DFT results

* orthorhombic Al2FeSr [Cmcm]: DFT (PBEsol) (remark: not the ground state) compression modulus 51 GPa
* orthorhombic Al3WTi2 [Cmmm]: vdW-DF-cx density of electronic states g(E) within roughly 0.2 eV on either side of the Fermi level 0.679 states/eV per atom
* tetragonal Ga3Fe [P4_2/mnm]: r2SCAN-L (remark: doubtful: it includes the strain energy of another functional's geometry) formation energy from the elements -0.2 eV atom⁻¹; vs measured: formation enthalpy -99.2 kJ/mol (powder, 298 K, direct synthesis calorimetry)
* triclinic C10H6Br2AgI4N2 [P-1], on the lattice of C10H6Br2CuI4N2: r2SCAN+D3(BJ) (remark: doubtful: a missing or small moment may come from starting with too little spin, or none) density of electronic states g(E) within roughly 0.4 eV on either side of the Fermi level 0.113 states/eV per atom